CuAl2-type iron digermanide by HSE06 → density of states within about 0.4 eV of the Fermi energy 0.223 states/eV per atom, near-E_F spin polarization 31.45 %, largest local spin magnetic moment μ_spin 2.543 μB; vs observed: ordered moment 1.2 μB (tetragonal Al2Cu type, for Fe)
La₂BiTe (I4₁/amd) by WC → density of states within about 0.2 eV of the Fermi energy 0.457 states/eV per atom
Na₂CdSnCl₆ (R3), Se at the Cl position (Se_Cl) (site 1 of 2), 1 in every 24 substituted by HSE06 → calculated largest E_g near the Fermi energy 1.526 eV, calculated HOMO-LUMO gap 1.081 eV, net spin magnetization integrated over the cell 1 μB, largest local spin magnetic moment μ_spin 0.275 μB
CuH₆N₂Br (C2/c), Pb at the Cu position (Pb_Cu), 1 in every 4 substituted by HSE06+D3(BJ) → calculated largest E_g near the Fermi energy 1.331 eV, calculated HOMO-LUMO gap 1.156 eV, net spin magnetization integrated over the cell 1 μB, largest local spin magnetic moment μ_spin 0.202 μB
HfTiSSe₃, neutral S vacancy (V_S) in a sheet, pure-element reservoirs, 36-atom supercell by HSE06 (remark: doubtful: it includes the strain energy of another functional's geometry) → defect formation energy 2.54 eV
Hf2WSi3C6 (P3m1), neutral C-on-Si antisite (site 2 of 3), 36-atom cell by HSE06 → density of states within about 0.4 eV of the Fermi energy 0.142 states/eV per atom
BaSr3Ca4Bi4S2 (Amm2) by PBEsol → electron effective mass 0.21 mₑ
TiNbSe (P4/nmm), Te at the Se position (Te_Se), 1 in every 8 substituted by rVV10 → density of states within about 0.4 eV of the Fermi energy 0.700 states/eV per atom